Computed values

Crystal & Symmetry & Case & Method & Remark & Result & measured \\
\hline
body-centered tetragonal NbO2 & I4_1/a, #88 & - & r2SCANh & - & cell volume per atom 12 Å^3/atom & volume = 11.72 Å³/atom (diffraction) \\
lead-tin yellow type I (SnPb2O4) & P4_2/mbc, #135 & - & GLLB-SC & - & calculated E_g (GLLB-SC) 3.89 eV & - \\
InMg2CuS4 & I-42m, #121 & - & HSEsol & without LO-TO splitting & highest Γ-point phonon frequency 361 cm^-1 & - \\
Li2CdGeO4 & Pmn21 & - & DFT-HSE06 & - & calculated smallest direct gap 4.32 eV & - \\
chalcopyrite GaCuTe2 & I-42d, #122 & - & Boltzmann equation in r2SCAN+rVV10 & - & fractional contribution of intermode tunnelling to κ_ph at T = 300 K from the phonon Boltzmann equation in r2SCAN 1.00 %; lattice thermal conductivity anisotropy ratio κ_max/κ_min at 300 K (BTE, r2SCAN) 1.00; minimum over directions of the lattice thermal conductivity κ_l at 300 K from r2SCAN Boltzmann transport 13.14 W/m·K; ⟨Γ/ω⟩ (phonon BTE, r2SCAN, 300 K) 1.00 %; direction-averaged lattice thermal conductivity κ_L at 300 K from dispersion-corrected r2SCAN 13.1 W/m·K & thermal conductivity = 5.5 W/(m K) (polycrystal, 97% dense, 300 K, absolute steady-state method) \\
Ga4GeSb2Se & I-42m, #121 & - & DFT-r2SCAN & without LO-TO splitting & highest Γ-point phonon frequency 265 cm^-1 & - \\
ScBiSe3 & P2_1/m, #11 & - & perturbation theory (r2SCAN) & - & ion-clamped dielectric constant passed to AMSET 10.1 & - \\
Ga3Pt4La2 & Cmce, #64 & (111) surface & DFT-r2SCAN & - & vacuum work function 3.1 eV & - \\
InZnAg3 & P-1, #2 & - & DFT-r2SCAN & - & intrinsic resistivity at 300 K 9 μΩ cm & - \\
AlGaP2 & P-4m2, #115 & - & ensemble Monte Carlo (on r2SCAN's valleys corrected by HSE06) & - & electron drift velocity at 100 kV/cm and 600 K 0.68 10⁷ cm/s & - \\
Rh2O3 & R-3c & - & PBE0 & - & calculated energy band gap 3.3 eV & band gap = 1.4 eV (I) \\
Ni4ZrP2 & P4_2/mnm, #136 & (211) surface, no spin & DFT-r2SCAN & - & surface energy σ 1.9 J/m2 & - \\